DFT results

compound	space group	case	functional	remark	result	experiment
orthorhombic NdFeO₃	-	-	vdW-DF2	-	volume 12.8 Å³ per atom	volume = 11.82 Å³/atom (293 K, diffraction)
tetragonal CeCoIn₅	P4/mmm	-	PBE+D3	-	elastic constant C33 136 GPa; elastic constant C44 41.8 GPa; elastic constant C66 50.1 GPa	-
orthorhombic KClO₄	-	-	DFT (PBEsol)	-	energy of formation -0.76 eV per atom	formation enthalpy = -102.8 kcal/mol (298 K)
monoclinic NbS₂Cl₂	C2/m	at the r2SCAN+rVV10 geometry	LC-ωPBE	-	calculated band gap 7.47 eV	band gap = 1.89 eV (single crystal, 298 K, indirect, optical absorption)
rhombohedral NaInO₂	R3̄m	-	RPBE	-	energy of formation -1.48 eV per atom	-
triclinic BaPd(IO₃)₄	P1	r2SCAN-optimized structure	an optimally tuned hybrid with spin-orbit coupling	-	calculated band gap 4.68 eV	band gap = 1.97 eV (UV-vis diffuse reflectance)
monoclinic K₃Ta₂AsSe₁₁	Cc	at the r2SCAN+rVV10 geometry	CAM-B3LYP	-	calculated least direct gap 4.68 eV	-
rock-salt PbSe	Fm-3m	-	optB88-vdW	-	lattice constant a 6.202 Å	a = 6.117 Å (NaCl type, 300 K)
euclase (BeAlSiO₄(OH))	-	r2SCAN-D4 optimized structure	r2SCAN meta-GGA	of the electrons alone, at long wavelengths	refractive index 1.66; birefringence 0.0196	refractive index = 1.655 (euclase, single crystal, at 589 nm, single value), size of the birefringence = 0.02 (euclase, at 589 nm)
spinel CuV₂S₄	-	-	vdW-DF-cx	-	volume 16.4 Å³ per atom	-
FeSiO3	Pbca	-	PBE0	in its own antiferromagnetic order	net moment 0.00 μB per atom	-
WCl6	R-3	-	r2SCAN+rVV10	-	cohesive energy 3.44 eV per atom	-
perovskite KZnF3	Pm-3m	-	LAK	-	energy of formation -2.98 eV per atom	-
antifluorite Na₂Te	-	-	revPBE+D3	-	energy of formation -0.92 eV per atom	formation enthalpy = -343.2 kJ/mol, or -1.186 eV/atom
pyrite-type PtAs₂	-	-	r2SCAN meta-GGA	-	cohesive energy 4.38 eV per atom	-
tetragonal TlGaTe₂	I4/mcm	-	revPBE+D3	-	energy of formation -0.35 eV per atom	-
Ba2CoWO6	Fm-3m	on the r2SCAN+D3 structure	HSE06 hybrid DFT	on the structure from r²SCAN+D3, of the electrons alone, at long wavelengths	refractive index 2.14; birefringence 0.000	-
C15 NbCo₂	Fd3̄m	-	vdW-DF-cx	-	volume 12.3 Å³ per atom	volume = 12.95 Å³/atom (diffraction)
rhombohedral Li₂BeF₄	R3̄	-	optB86b-vdW	-	lattice constant a 13.376 Å; lattice constant c 8.963 Å	a = 13.281, c = 8.888 Å (X-ray diffraction)
pyrite-type RuO₂	-	-	DFT-LDA	-	energy of formation -1.36 eV per atom	RuO2 (P42/mnm): formation enthalpy = -72 kcal/mol, or -1.04 eV/atom (298 K)
monoclinic NaAsS₂	P2₁/c	r2SCAN-optimized structure	G0W0 from r2SCAN, plus r2SCAN's shift by spin-orbit coupling	-	calculated band gap 2.52 eV	band gap = 2.23 eV
AlN	-	-	optB86b-vdW	-	elastic constant C33 360 GPa; elastic constant C44 112 GPa; elastic constant C66 124 GPa	C33 = 389 GPa, C44 = 118 GPa, C66 = 135 GPa (wurtzite, 300 K, from (C11-C12)/2)
orthorhombic SrHfO₃	Pnma	-	HSE06+D3	-	calculated least direct gap 5.90 eV	SrHfO3 (Pnma): band gap = 6.1 eV (film, spectroscopic ellipsometry)
Zn4Si2O7(OH)2·H2O	Imm2	-	LAK	-	volume 11.7 Å³ per atom	volume = 11.46 Å³/atom (70 K, diffraction)